Calculated properties

Formula	Symmetry	System	Theory	Remark	Result	experiment
Ag₃Zn₃Ga₂	Amm2, orthorhombic	-	rev-vdW-DF2	-	computed band gap 0.00 eV	-
Ga2PAs	Pmn21	-	GW (G₀W₀@PBEsol)	-	computed smallest direct gap 1.781 eV	GaP0.5As0.5 (alloy, F-43m): smallest direct gap = 2.04 eV (polycrystal, 1e+17 carriers per cm³, 300 K, electroreflectance)
w-BN	P63mc	-2.25% biaxial strain in the (0001) plane	PBEsol	-	computed band gap 4.70 eV	unstrained BN (hexagonal, P63/mmc): band gap = 6.4 eV (approximate)
CdCu₃O₄	P3m1, trigonal	-	PBE	-	magnetic moment 0.16 μB per atom	-
LaScS₃	Pnma, orthorhombic	ε_biax = -2.25% in the (010) plane	WC	-	computed band gap 1.64 eV	-
Sc₃In₂AlN₆	P3m1, trigonal	ε_biax = +0.75% in the (0001) plane	PBEsol	-	volume 11.3 Å³ per atom	-
Sb₂SiO₅	Cmc2₁, orthorhombic	-	mBJ	-	computed smallest direct gap 3.804 eV	-
Cu₄As₂S	P4/mmm, tetragonal	-	PBE	-	density of states within about 0.2 eV of the Fermi level 0.533 states/eV per atom	-
beta-Si3N4	P63/m	started as P63	HSE06@PBE	-	computed band gap 5.72 eV	Si3N4 (amorphous): band gap = 5.0 eV (approximate value)
HfZr₃C₄	Pm3̄m, cubic	(110) biaxial strain, ε_∥ = +2.4%, ε_⊥ = 0	PBE	-	density of states within about 0.2 eV of the Fermi level 0.146 states/eV per atom	-
Sn₂Si	P3m1, trigonal	-	PBEsol	-	volume 30.8 Å³ per atom	-
Fe₂Co₃Pt₇Mn₂	P4mm, tetragonal	-	SevenNet-0 (machine-learned potential)	without LO-TO splitting	highest zone-center phonon 259 cm⁻¹	-
Ca₃Mn₂O₇	Cmcm, orthorhombic	-3.6% [001] uniaxial strain, lateral dimensions fixed	PBE	-	mean distance to the nearest neighbour 1.989 Å; shortest distance from Ca to its first shell of neighbours 2.280 Å; longest distance from Ca to its first shell of neighbours 2.686 Å	-
plumbous oxide	-	freestanding sheet	PBE	-	electron affinity 2.16 eV	-
Lu₂CdS₄	Fd3̄m, cubic	-	HSE06@PBE	-	computed band gap 2.16 eV	band gap = 2.5 eV (powder, 300 K, optical)
ZrTi₃O₈	P2, monoclinic	uniaxial [001] strain of +1.6%	MACE-MPA-0 (machine-learned potential)	-	volume 11.2 Å³ per atom	-
AuSb₂GaTe₅	P3̄m1, trigonal	P3̄m1 configuration, 33% heteroatomic pairs	LAK	doubtful: it includes the strain energy of another functional's geometry	energy relative to the P3m1 order 0.173 meV/atom	-
Bi₅SbTe₆	P3m1, trigonal	ε_biax = +1.5% in the (0001) plane	PBEsol+D3(BJ)	doubtful: the gap is so narrow that the bands may be crossed or inverted	computed smallest direct gap 0.107 eV	-
HfZrCr₃N₅	Imm2, orthorhombic	-	rSCAN	-	magnetic moment 0.83 μB per atom	-
Y₃In₅N₈	Cmm2, orthorhombic	ε_biax = +2.4% in the (001) plane	PBE	-	computed band gap 0.92 eV	-
Pb2STe	Pmm2	-3% biaxial strain in the (100) plane	MACE-MPA-0 (machine-learned potential)	-	volume 31.4 Å³ per atom	-
α-trizinc diphosphide	-	-	PBE	-	volume 18.8 Å³ per atom	volume = 18.59 Å³/atom (diffraction)
RbNbO3	P4mm	-	B3LYP	-	computed band gap 3.45 eV	-
wurtzite aluminium nitride	-	ε_biax = +2% in the (0001) plane	r2SCAN	-	energy relative to the unstrained cell 12.09 meV/atom; mean in-plane stress, positive in tension 8.993 GPa	-